r²SCAN predicts that kesterite Cu₂ZnSnSe₄ (space group I4̄, tetragonal) (under biaxial strain of +1.5% in the (110) plane) has an atomic volume of 23.5 A^3/atom. As measured, unstrained Cu2ZnSnSe4 (I-42m) has a volume of 22.93 Å³/atom (diffraction).

PET-OMat-S (machine-learned potential) predicts that ordered Ba₀.₅Ca₀.₅Cu₄P₂ (space group C2/m, monoclinic) (under biaxial strain of -0.75% in the (100) plane) has an atomic volume of 16.4 A^3/atom.

SevenNet-l3i5 (machine-learned potential) gives ZnAl₂SnO₆ (space group R3, rhombohedral) (R3-type order, 23% pairs of dissimilar atoms) an atomic volume of 10.2 A^3/atom.

r²SCAN gives Co₂HfSi₂ (space group I4/mmm, tetragonal) (ε_[110] = +1%, uniaxial) an atomic volume of 13.1 A^3/atom.

r²SCAN predicts that ordered Ti₅Ta₀.₅Nb₀.₅ (space group C2/m, monoclinic) (under biaxial strain of +1.2% in the (001) plane) has an atomic volume of 17.5 A^3/atom.

r²SCAN predicts that LaNi₂In (space group R3̄m, rhombohedral) has an atomic volume of 20.1 A^3/atom.

GGA-PBEsol gives ordered NiSi₀.₅Ge₀.₅ (space group Fm3̄m, cubic) an atomic volume of 11.8 A^3/atom.

r²SCAN predicts that NiAuSn (space group F-43m) has an atomic volume of 19.2 A^3/atom.

TM predicts that Ti₃Sn (space group Pm3̄m, cubic) has an atomic volume of 17.7 A^3/atom.

SevenNet-l3i5 (machine-learned potential) gives BaSr3Cd4Bi4S2 (space group Amm2) an atomic volume of 32.6 A^3/atom.

GGA-PBEsol gives Zr4ZnC2Bi (space group P-6m2) (-2% biaxial strain in the (10-10) plane) an atomic volume of 16.9 A^3/atom.

LDA gives ScOBr (space group Pmmn, orthorhombic) an atomic volume of 19.0 A^3/atom. Measurements on it find a volume of 20.36 Å³/atom (293 K, diffraction).